First-principles data

r²SCAN gives a neutral Pd interstitial in PdZn2F6 in P-31m (27-atom cell, from the pure elements) (remark: doubtful: a missing or small moment may come from starting with too little spin, or none) a defect formation energy of 1.22 eV.

PBEsol predicts that Sc6Zn5Si in Cmmm, no. 65 has a volume per atom of 17.7 Å3/atom.

LDA gives the (10-10) surface of hexagonal UPt3 (9.8 Å slab) a mean density of states in a window of roughly ±0.2 eV centred on EF of 1.816 states/eV per atom, a DOS spin polarization near EF of 72.43 % and a maximum spin magnetic moment on a single atom of 1.428 Bohr magnetons.

MACE-MPA-0 (machine-learned potential) predicts that a neutral Cu interstitial in ZnIn2GeO6 in R3 (40-atom cell, from the pure elements) has a defect formation energy of 2.89 eV.

rVV10 predicts that substitutional Te on the S site (next to 3 Sn) in HfSn3S2Se6 in Pm, no. 6 (site fraction 1/8) has a ΔE_sub of 0.67 eV.

PET-OMAD-S (machine-learned potential) predicts that RbSrSb in P4/nmm, no. 129 has a K0 of 16 GPa.

TM predicts that a neutral Zn-site vacancy (5-fold site) in Sc3Zn9Al2 in C2/m, no. 12 (28-site supercell, all Δμ = 0 relative to the elemental phases) (remark: doubtful: it includes the strain energy of another functional's geometry) has a defect formation energy of 1.44 eV.

HSE06 gives La2Co2GeSi in P4mm, no. 99 (remark: doubtful: it relaxed to a cell whose proportions differ from the given one's by over 8%) a calculated Eg of 0.00 eV.

HSE06 gives the (10-10) surface of Sr6RhSb2 in P-62m, no. 189 (22.5 Å slab) a calculated Eg of 0.00 eV.

PBEsol gives a neutral N antisite on the C site in Ti2Nb2CN3 in P4/mmm, no. 123 (32-site supercell, all Δμ = 0 relative to the elemental phases) a defect formation energy of -1.50 eV.

PBEsol predicts that Ti5Ru4Al in P4/mmm, no. 123 has a volume per atom of 14.4 Å3/atom.

HSE06 gives the (101) surface of Ag5Cu4 in I4/mmm, no. 139 (11.3 Å slab) a work function Φ of 4.09 eV.

optB88-vdW gives 1T-NbSe2 in P-3m1 a mean density of states in a window of roughly ±0.4 eV centred on EF of 0.563 states/eV per atom.

SevenNet-l3i5 (machine-learned potential) gives a neutral Ti interstitial in HfTiSi in Pnma (24-atom cell, from the pure elements) a defect formation energy of 3.83 eV.

HISS predicts that the (110) surface of FeIr2Ni8 in C2/m, no. 12 (6.8 Å slab) (remark: doubtful: the run may have ended in a false, metastable or unconverged electronic or spin state) has a net magnetic moment μ of 1.18 Bohr magnetons per atom.

HSE06 predicts that Sc substituting for Ta in M'-YTaO4 in P2/c (1 in 4) has a calculated widest band gap in the vicinity of the Fermi level of 3.625 eV, a calculated occupied-unoccupied gap of 2.013 eV, a total spin moment per cell of 2 Bohr magnetons and a maximum spin magnetic moment on a single atom of 0.812 Bohr magnetons. When YTaO4 (P2/c) is measured, the optical gap is 5.1 eV (at an unstated temperature, from absorption and luminescence, on a powder).

HISS gives H substituting for O in scheelite-type SrMoO4 in I41/a (6.25% H) a calculated occupied-unoccupied gap of 3.166 eV and a total spin moment per cell of 1 Bohr magnetons.

HSE06 gives Hg4Sn2SiGeAs8 in Amm2 (remark: doubtful: it includes the strain energy of another functional's geometry) an enthalpy of formation of -0.02 eV per atom.

AM05 gives substitutional Hf on the La site in LaAl3O6 in C2/c, no. 15 (site fraction 1/4) (remark: doubtful: it includes the strain energy of another functional's geometry) a ΔE_sub of 3.36 eV.

MACE-MPA-0 (machine-learned potential) gives the (110) surface of Nb8Au in I4/mmm, no. 139 (6.8 Å slab) a surface energy per unit area of 2.32 J m-2.

r2SCAN+D4 predicts that the (100) surface of CdHg2Zn2Se5 in I-4m2, no. 119 (6.3 Å slab) has a calculated Eg of 1.36 eV.

PBEsol predicts that LaPtGa2Al in Imm2, no. 44 has a lowest optical phonon frequency at Γ (imaginary shown as negative) of 69.29 1/cm.

HSE06 predicts that SrAuCuGe2 in I-4m2, no. 119 (remark: doubtful: it includes the strain energy of another functional's geometry) has an enthalpy of formation of -0.43 eV per atom.

PBEsol gives substitutional Au on the Pd site in La3Pd2Ni7 in C2/m, no. 12 (site fraction 1/6) a ΔE_sub of 0.07 eV.

r²SCAN gives a neutral O-site vacancy (next to 1 Zr) in La6ZrO12 in R-3, no. 148 (38 atoms per supercell) a maximum change in position of a host atom of 0.275 Å.

PBEsol predicts that substitutional Ru on the Co site in LaCoC2 in Amm2, no. 38 (site fraction 1/8) has a ΔE_sub of 0.73 eV.

r2SCAN-L predicts that Mo2VSnS8 in Imm2, no. 44 has a mean density of states in a window of roughly ±0.4 eV centred on EF of 0.234 states/eV per atom, a DOS spin polarization near EF of 35.69 % and a maximum spin magnetic moment on a single atom of 1.170 Bohr magnetons.

PBEsol predicts that substitutional Cd on the Al site (site 1 of 2) in Ga3AlN3As in Cm, no. 8 (site fraction 1/4) (remark: doubtful: it relaxed to a cell whose proportions differ from the given one's by over 8%) has a ΔE_sub of 2.39 eV.

LDA gives Cs3K3Te2SSe3 in R3, no. 146 a volume per atom of 38.1 Å3/atom.

MS1 predicts that the (100) surface of InAl8 in I4/mmm, no. 139 (4.4 Å slab) has a mean density of states in a window of roughly ±0.2 eV centred on EF of 0.521 states/eV per atom.

r²SCAN gives La2Y2Ge2O in I4/mmm, no. 139 a unit-cell edge length a of 4.572 Å, a lattice parameter c of 16.36 Å, a ρ_calc of 5.991 g/cc, an average nearest-neighbor distance of 2.692 Å and a minimum interatomic distance of 2.286 Å.

vdW-DF-C09 gives substitutional Sn on the In site (site 1 of 2) in In3Te4 in R-3m, no. 166 (site fraction 1/12) (remark: doubtful) a mean density of states in a window of roughly ±0.4 eV centred on EF of 0.247 states/eV per atom.